[PBE0@PBE] In4Se3S [Pm]: theoretical min. direct gap = 1.694 eV
[GGA-PBEsol] In₂N₃Y [P3̄m1]: theoretical min. direct gap = 0.748 eV
[HSE06@PBE] Zn2SeTe [P3m1], -1.2% uniaxial strain along [0001]: theoretical min. direct gap = 1.377 eV [measured: unstrained ZnSe0.5Te0.5 (alloy, F-43m): band gap = 2.12 eV]
[HSE] cubic perovskite PbSnO3 [Pm-3m]: theoretical min. direct gap = 3.748 eV [measured: PbSnO3 (Fd-3m): band gap = 2.8 eV (powder, UV-vis diffuse reflectance)]
[PBE0] Ge₃Si₁₁ [R3m], uniaxial strain ε = +0.5% along [0001]: theoretical min. direct gap = 2.463 eV
[r²SCAN] cubic NSc, shear strain of +1.12% between the [110] and [001] directions: theoretical min. direct gap = 1.264 eV [measured: unstrained NSc (rock-salt, Fm-3m): smallest direct gap = 2.1 eV]
[PBE0@PBE] ordered Mg₀.₅Zn₀.₅O [R3̄m], (0001) biaxial strain, ε = +1.5%: theoretical min. direct gap = 4.978 eV [measured: Mg0.5Zn0.5O (alloy, P63mc): band gap = 4.5 eV (film)]
[GW (G0W0 from LDA)] marcasite-type OsP2 [Pnnm]: theoretical min. direct gap = 0.706 eV
[mBJ] alpha-quartz GeO₂: theoretical min. direct gap = 5.569 eV [measured: band gap = 6.6 eV (hexagonal, quartz type)]
[GGA-PBEsol] GeSeSn₂Te₂ [P3m1]: theoretical min. direct gap = 0.196 eV
[HSE06@PBE] InAlN2 [Pna21]: theoretical min. direct gap = 2.584 eV [measured: Al0.5In0.5N (alloy, wurtzite, P63mc): optical gap = 2.56 eV (film, sputtered on sapphire, degenerate n-type 10^20-10^21 cm-3, Burstein-Moss shifted)]
[HSE06+D3(BJ)] ordered In₀.₅Al₀.₅P₀.₅As₀.₅ [R3m], shear strain of +6.75% between the [11̄00] and [0001] directions: theoretical min. direct gap = 1.327 eV